Relaxed structures from a DFT study of S on Ge's site in GeSi (F-43m); ordered model, neutral

They can include metastable forms, forms that only their symmetry keeps from distorting, and reference structures, such as a clean host or a free molecule. Many lattices were held, and may come from another functional.

A supercell with the defect (31 Ge, 1 S and 32 Si atoms), relaxed in r2SCAN:
64
Lattice="0 11.1066 0 -11.1066 0 0 0 0 11.1066" pbc="T T T"
Ge -2.776 2.775 0.01
Ge -5.553 5.552 0.001
Ge 0 5.552 0.001
Ge -8.33 8.328 0.01
S -11.105 11.104 0.002
Ge -5.553 11.105 0.001
Si -9.678 1.426 1.429
Si -4.168 1.389 1.391
Si -6.945 4.159 1.388
Si -1.39 4.167 1.391
Si -9.715 6.936 1.391
Si -4.161 6.944 1.389
Si -6.937 9.714 1.391
Si -1.427 9.676 1.429
Ge -2.776 0.007 2.777
Ge -5.557 2.775 2.777
Ge -0.009 2.774 2.777
Ge -8.329 5.547 2.778
Ge -2.776 5.557 2.778
Ge -11.096 8.328 2.777
Ge -5.548 8.328 2.778
Ge -8.33 11.096 2.777
Si -6.945 1.387 4.162
Si -1.39 1.389 4.169
Si -9.718 4.159 4.162
Si -4.164 4.163 4.165
Si -6.942 6.941 4.165
Si -1.387 6.944 4.162
Si -9.715 9.714 4.169
Si -4.161 9.717 4.162
Ge -8.329 2.776 5.549
Ge -2.776 8.328 5.549
Ge -2.776 2.776 5.558
Ge -5.553 5.552 5.554
Ge 0.001 5.552 5.554
Ge -8.329 8.328 5.559
Ge -5.553 11.105 5.554
Ge 0 11.105 5.554
Si -9.715 1.389 6.939
Si -4.161 1.387 6.946
Si -6.942 4.163 6.943
Si -1.387 4.16 6.946
Si -9.718 6.944 6.946
Si -4.164 6.941 6.943
Si -6.945 9.717 6.946
Si -1.39 9.715 6.939
Ge -8.33 0.007 8.331
Ge -11.096 2.775 8.331
Ge -5.548 2.776 8.33
Ge -2.776 5.547 8.33
Ge -8.329 5.557 8.33
Ge -5.557 8.328 8.33
Ge -0.009 8.329 8.331
Ge -2.776 11.096 8.331
Si -6.938 1.389 9.716
Si -1.428 1.428 9.679
Si -9.715 4.167 9.716
Si -4.161 4.16 9.719
Si -6.945 6.944 9.719
Si -1.39 6.936 9.716
Si -9.678 9.676 9.679
Si -4.168 9.715 9.717
Ge -8.33 2.774 11.098
Ge -2.776 8.329 11.098

A supercell with the defect (107 Ge, 1 S and 108 Si atoms), relaxed in r2SCAN:
216
Lattice="0 16.6599 0 -16.6599 0 0 0 0 16.6599" pbc="T T T"
Ge -11.106 -0.001 0.001
Ge -5.556 0.001 -0.001
Ge -13.894 2.765 0.002
Ge -8.33 2.777 0
Ge -2.793 2.788 0.011
Ge -11.11 5.55 0.002
Ge -0.001 5.553 0.001
Ge -13.883 8.33 0
Ge -8.327 8.333 0
Ge -2.776 8.33 0
Ge 0.001 11.103 -0.001
Ge -13.872 13.867 0.011
Ge -8.33 13.883 0
S -0.01 16.649 0.011
Si -9.718 1.388 1.389
Si -4.177 1.396 1.389
Si -12.505 4.155 1.392
Si -6.944 4.169 1.387
Si -1.392 4.168 1.392
Si -15.272 6.942 1.389
Si -9.718 6.942 1.39
Si -4.167 6.943 1.389
Si -12.491 9.715 1.387
Si -6.935 9.724 1.387
Si -1.388 9.716 1.388
Si -15.263 12.483 1.389
Si -9.717 12.493 1.389
Si -4.148 12.512 1.385
Si -12.492 15.268 1.392
Si -6.944 15.272 1.388
Si -1.391 15.269 1.391
Si -15.229 1.431 1.483
Ge -8.33 0 2.776
Ge -2.76 0.028 2.76
Ge -11.108 2.775 2.776
Ge -5.56 2.782 2.779
Ge -0.012 2.788 2.793
Ge -13.885 5.552 2.776
Ge -8.33 5.555 2.776
Ge -2.779 5.557 2.779
Ge -11.105 8.33 2.776
Ge -5.551 8.333 2.775
Ge 0 8.33 2.776
Ge -13.877 11.1 2.779
Ge -8.327 11.109 2.775
Ge -2.772 11.113 2.772
Ge -16.632 13.9 2.76
Ge -11.103 13.881 2.779
Ge -5.547 13.888 2.772
Ge -13.872 16.648 2.793
Si -1.385 12.512 4.148
Si -4.148 15.274 4.148
Si -12.492 1.39 4.168
Si -6.945 1.389 4.166
Si -1.389 1.396 4.177
Si -15.27 4.168 4.168
Si -9.719 4.165 4.165
Si -4.166 4.166 4.166
Si -12.495 6.941 4.165
Si -6.941 6.944 4.165
Si -1.389 6.943 4.167
Si -15.27 9.715 4.166
Si -9.716 9.719 4.165
Si -4.163 9.722 4.163
Si -12.494 12.494 4.166
Si -6.938 12.497 4.163
Si -15.263 15.271 4.177
Si -9.717 15.271 4.167
Ge -5.543 0.005 5.543
Ge -16.655 11.117 5.543
Ge -2.772 13.888 5.547
Ge -11.1 0.002 5.556
Ge 0.001 0.001 5.556
Ge -13.884 2.776 5.551
Ge -8.332 2.776 5.555
Ge -2.779 2.782 5.56
Ge -16.658 5.559 5.556
Ge -11.107 5.553 5.553
Ge -5.553 5.556 5.553
Ge -13.884 8.328 5.555
Ge -8.329 8.331 5.553
Ge -2.775 8.333 5.551
Ge -11.104 11.107 5.553
Ge -5.55 11.109 5.55
Ge -13.877 13.881 5.56
Ge -8.327 13.885 5.551
Si -15.27 1.389 6.944
Si -9.718 1.386 6.946
Si -4.166 1.389 6.945
Si -12.496 4.164 6.942
Si -6.942 4.165 6.942
Si -1.387 4.168 6.944
Si -15.274 6.942 6.946
Si -9.719 6.941 6.942
Si -4.165 6.944 6.941
Si -12.495 9.718 6.942
Si -6.94 9.719 6.94
Si -1.387 9.724 6.935
Si -15.27 12.494 6.945
Si -9.716 12.495 6.941
Si -4.163 12.497 6.938
Si -12.491 15.273 6.944
Si -6.935 15.273 6.935
Si -1.388 15.272 6.944
Ge -13.883 0 8.33
Ge -8.327 0 8.327
Ge -2.776 0 8.33
Ge -11.107 2.776 8.331
Ge -5.555 2.776 8.332
Ge 0 2.777 8.33
Ge -13.884 5.552 8.331
Ge -8.33 5.553 8.33
Ge -2.776 5.555 8.33
Ge -11.107 8.33 8.33
Ge -5.553 8.331 8.329
Ge 0 8.333 8.327
Ge -13.884 11.104 8.332
Ge -8.329 11.107 8.329
Ge -2.775 11.109 8.327
Ge -11.105 13.883 8.33
Ge -5.551 13.885 8.327
Ge 0 13.883 8.33
Si -12.497 1.387 9.721
Si -6.946 1.386 9.718
Si -1.389 1.388 9.718
Si -15.273 4.163 9.721
Si -9.719 4.164 9.719
Si -4.165 4.165 9.719
Si -12.496 6.94 9.719
Si -6.942 6.941 9.719
Si -1.39 6.942 9.718
Si -15.274 9.713 9.718
Si -9.719 9.718 9.719
Si -4.165 9.719 9.716
Si -12.495 12.495 9.719
Si -6.941 12.495 9.716
Si -1.389 12.493 9.717
Si -15.272 15.271 9.718
Si -9.718 15.27 9.718
Si -4.167 15.271 9.717
Ge -11.11 -0.002 11.11
Ge -5.556 0.002 11.1
Ge -0.001 -0.001 11.106
Ge -13.885 2.775 11.11
Ge -8.331 2.776 11.107
Ge -2.776 2.775 11.108
Ge -0.002 5.55 11.11
Ge -11.107 5.553 11.107
Ge -5.553 5.553 11.107
Ge -13.884 8.329 11.107
Ge -8.33 8.33 11.107
Ge -2.776 8.33 11.105
Ge -16.658 11.104 11.1
Ge -11.107 11.107 11.107
Ge -5.553 11.107 11.104
Ge -13.885 13.884 11.108
Ge -8.33 13.883 11.105
Ge -2.779 13.881 11.103
Si -15.275 1.385 12.501
Si -9.721 1.387 12.497
Si -4.168 1.39 12.492
Si -12.497 4.163 12.497
Si -6.942 4.164 12.496
Si -1.392 4.155 12.505
Si -15.273 6.939 12.497
Si -9.719 6.94 12.496
Si -4.164 6.941 12.495
Si -12.496 9.718 12.496
Si -6.942 9.718 12.495
Si -1.387 9.715 12.491
Si -15.27 12.492 12.492
Si -9.719 12.495 12.495
Si -4.166 12.494 12.494
Si -12.505 15.268 12.505
Si -6.944 15.273 12.491
Si -1.392 15.268 12.492
Ge -13.894 -0.001 13.894
Ge -8.33 0 13.883
Ge -11.11 2.775 13.885
Ge -5.551 2.776 13.884
Ge -0.001 2.766 13.894
Ge -13.885 5.55 13.885
Ge -8.331 5.552 13.884
Ge -2.776 5.552 13.885
Ge -11.107 8.329 13.884
Ge -5.555 8.328 13.884
Ge 0 8.33 13.883
Ge -13.884 11.109 13.884
Ge -8.332 11.104 13.884
Ge -2.779 11.1 13.877
Ge -11.108 13.884 13.885
Ge -5.56 13.881 13.878
Ge -0.011 13.867 13.872
Ge -2.793 16.648 13.872
Si -1.483 1.431 15.229
Si -15.229 15.177 15.229
Si -12.501 1.385 15.275
Si -6.944 1.389 15.27
Si -15.275 4.159 15.275
Si -9.721 4.163 15.273
Si -4.168 4.168 15.27
Si -12.497 6.939 15.273
Si -6.946 6.942 15.274
Si -1.389 6.942 15.272
Si -15.27 9.716 15.27
Si -9.718 9.713 15.274
Si -4.166 9.715 15.27
Si -12.492 12.492 15.27
Si -6.945 12.494 15.27
Si -1.389 12.483 15.263
Si -9.718 15.271 15.272
Si -4.177 15.271 15.264
Ge -2.76 13.9 16.632
Ge -5.556 5.559 16.658
Ge -11.1 11.104 16.658
Ge -5.543 11.117 16.655

A supercell with the defect (31 Ge, 1 S and 32 Si atoms), relaxed in HSE06 with r2SCAN's correction to the forces for the k-mesh:
64
Lattice="0 11.0927 0 -11.0927 0 0 0 0 11.0927" pbc="T T T"
Ge -5.546 0.001 -0.001
S 0.001 0.001 -0.001
Ge -2.771 2.773 0.01
Ge -5.546 5.547 -0.001
Ge 0.001 5.547 -0.001
Ge -8.32 8.321 0.01
Si -9.673 1.42 1.421
Si -4.164 1.388 1.39
Si -6.938 4.154 1.387
Si -1.39 4.163 1.39
Si -9.705 6.928 1.39
Si -4.156 6.937 1.387
Si -6.93 9.703 1.39
Si -1.421 9.671 1.421
Ge -2.771 0.011 2.771
Ge -5.551 2.774 2.773
Ge -0.01 2.773 2.771
Ge -8.318 5.542 2.773
Ge -2.773 5.552 2.773
Ge -11.082 8.321 2.771
Ge -5.541 8.32 2.773
Ge -8.32 11.083 2.771
Si -6.938 1.385 4.156
Si -1.39 1.388 4.164
Si -9.707 4.154 4.156
Si -4.16 4.158 4.16
Si -6.934 6.933 4.16
Si -1.387 6.937 4.156
Si -9.705 9.703 4.164
Si -4.156 9.706 4.156
Ge -5.546 0.001 5.546
Ge 0.001 0.001 5.546
Ge -8.318 2.774 5.541
Ge -5.546 5.547 5.546
Ge 0.001 5.547 5.546
Ge -2.773 8.32 5.541
Ge -2.773 2.774 5.551
Ge -8.318 8.32 5.551
Si -9.705 1.388 6.93
Si -4.156 1.385 6.938
Si -6.934 4.158 6.934
Si -1.387 4.154 6.938
Si -9.707 6.937 6.938
Si -4.16 6.933 6.934
Si -6.938 9.706 6.938
Si -1.39 9.703 6.93
Ge -8.32 0.011 8.32
Ge -11.082 2.773 8.32
Ge -5.541 2.774 8.319
Ge -2.773 5.542 8.319
Ge -8.318 5.552 8.319
Ge -5.551 8.32 8.319
Ge -0.01 8.321 8.32
Ge -2.771 11.083 8.32
Si -6.93 1.388 9.705
Si -1.421 1.42 9.673
Si -9.705 4.163 9.705
Si -4.156 4.154 9.707
Si -6.938 6.937 9.707
Si -1.39 6.928 9.705
Si -9.673 9.671 9.673
Si -4.164 9.703 9.705
Ge -8.32 2.773 11.082
Ge -2.771 8.321 11.082

A supercell with the defect (31 Ge, 1 S and 32 Si atoms), relaxed in PBEsol with r2SCAN's correction to the forces for the k-mesh:
64
Lattice="0 11.1205 0 -11.1205 0 0 0 0 11.1205" pbc="T T T"
Ge -5.56 0.001 -0.001
S 0.001 0.001 -0.001
Ge -2.778 2.779 0.011
Ge -5.56 5.561 -0.001
Ge 0.001 5.561 -0.001
Ge -8.342 8.343 0.011
Si -9.702 1.419 1.42
Si -4.176 1.393 1.394
Si -6.956 4.164 1.391
Si -1.394 4.175 1.394
Si -9.728 6.944 1.394
Si -4.165 6.955 1.391
Si -6.946 9.727 1.394
Si -1.42 9.701 1.42
Ge -2.778 0.012 2.778
Ge -5.566 2.782 2.78
Ge -0.011 2.779 2.778
Ge -8.339 5.555 2.78
Ge -2.78 5.567 2.78
Ge -11.109 8.343 2.778
Ge -5.554 8.34 2.78
Ge -8.342 11.11 2.778
Si -6.956 1.389 4.165
Si -1.394 1.393 4.176
Si -9.731 4.164 4.165
Si -4.17 4.169 4.17
Si -6.952 6.951 4.17
Si -1.391 6.955 4.165
Si -9.728 9.727 4.176
Si -4.165 9.73 4.165
Ge -5.56 0.001 5.56
Ge 0.001 0.001 5.56
Ge -8.339 2.782 5.554
Ge -2.78 2.782 5.566
Ge -5.56 5.561 5.56
Ge 0.001 5.561 5.56
Ge -8.339 8.34 5.566
Ge -2.78 8.34 5.554
Si -9.728 1.393 6.946
Si -1.394 9.727 6.946
Si -4.165 1.389 6.956
Si -6.952 4.169 6.952
Si -1.391 4.164 6.956
Si -9.731 6.955 6.956
Si -4.17 6.951 6.952
Si -6.956 9.73 6.956
Ge -8.342 0.012 8.342
Ge -11.109 2.779 8.342
Ge -5.554 2.782 8.339
Ge -8.339 5.567 8.339
Ge -2.78 5.555 8.339
Ge -5.566 8.34 8.339
Ge -0.011 8.343 8.342
Ge -2.778 11.11 8.342
Si -6.946 1.393 9.728
Si -1.42 1.419 9.702
Si -9.728 4.175 9.728
Si -4.165 4.164 9.731
Si -1.394 6.944 9.728
Si -6.956 6.955 9.731
Si -9.702 9.701 9.702
Si -4.176 9.727 9.728
Ge -8.342 2.779 11.109
Ge -2.778 8.343 11.109
